First-principles data

Q: What does vdW-DF-cx give for ordered Sn₀.₅Si₀.₅O₂ [C2] (biaxial ε_∥ = +3%, (100) plane) (remark: doubtful)?
A: The hole conductivity effective mass (directional harmonic mean) is 1.713 m_e.

Q: What does DFT (PBEsol) give for Cs2SBr3I3 [R3m]?
A: The volumetric mass density is 4.659 g/cc, the average nearest-neighbor distance is 2.876 angstrom, the unit-cell parameter a is 7.763 angstrom, the c-axis lattice parameter is 18.81 angstrom and the mean bond length between the S site and its 6 nearest neighbours is 2.609 angstrom.

Task: estimate the r2SCAN meta-GGA result for Pb5Ge11 [P3m1] (on the lattice of Sn5Ge11).
Answer: electronic density of states near the Fermi level (within about 0.4 eV) 0.159 states/eV per atom

Q: What does revPBE give for ordered Zr₀.₅Ti₀.₅Ge₀.₅Si₁.₅ [C2]?
A: The calculated electronic band gap is 0.00 eV.

Q: What does DFT (PBE) give for B2 CoFe [Pm-3m]?
A: The unit-cell parameter a is 2.841 angstrom, the volumetric mass density is 8.308 g/cc and the average nearest-neighbor distance is 2.461 angstrom.
When it is measured, a = 2.86 Å (wairauite) and the density is 8.23 g/cm³ (wairauite, calculated from X-ray cell).

Task: estimate the DFT (PBE) result for intermetallic V₂MnCoBi₂ [R3m] (at the lattice parameters of V₂MnCoSb₂).
Answer: compression modulus 186 GPa

Q: What does DFT (PBEsol) give for ordered In₀.₂₅Ga₀.₅Al₀.₂₅P [Amm2] (biaxial ε_∥ = -2%, (100) plane) (remark: doubtful)?
A: The average electronic part of the relative permittivity is 10.13 and the n_∞ (orientational average) is 3.183.

Q: What does DFT (PBEsol) give for MgCdZnO3 [P3m1] (+1% biaxial strain in the (0001) plane)?
A: The perpendicular strain ε_⊥ along the (0001) normal is -1.119 %.

Q: What does Stillinger-Weber (force field) give for HgTe [F-43m] (-1.6% uniaxial strain along [110]) (remark: without LO-TO splitting)?
A: The highest phonon wavenumber at q = 0 (without LO–TO splitting) is 172 cm-1.
Measurements on HgTe (zinc blende, F-43m) find a highest zone-centre phonon of 116 cm⁻¹ (film, 1.5 K, resonant Raman scattering).

Q: What does DFT (PBEsol) give for calcium lead zirconium oxide (CaPbZr₂O₆) [Pmm2]?
A: The calculated electronic band gap is 3.21 eV.

Task: estimate the rev-vdW-DF2 result for B₂NP [P3̄m1].
Answer: cell volume per atom 10.7 Å³ per atom

Q: What does BLYP give for HfZrO4 [Pc] (-4.5% biaxial strain in the (001) plane) (remark: doubtful)?
A: The hole conductivity effective mass (directional harmonic mean) is 1.374 m_e.

Q: What does PET-MAD-S 1.6 (machine-learned potential) give for AsRuO3 [R3m] (+1.6% biaxial strain in the (0001) plane)?
A: The cell volume per atom is 13.5 Å³ per atom.

Q: What does r2SCAN meta-GGA give for intermetallic MnFe₂Ni₃ [P2/m]?
A: The total magnetic moment per atom is 1.81 μB/atom.

Task: estimate the PET-OMAD-S (machine-learned potential) result for ε-tantalum mononitride [P6̄2m].
Answer: formation energy per atom -1.33 eV/atom
In the lab, TaN (phase not stated) shows a formation enthalpy of -1.307 eV/atom (298 K).

Q: What does DFT (PBEsol) give for cadmium mercury telluride (CdHg₂Te₃) [C222] (remark: doubtful: it includes the strain energy of another functional's geometry)?
A: The formation energy per atom is -0.20 eV/atom.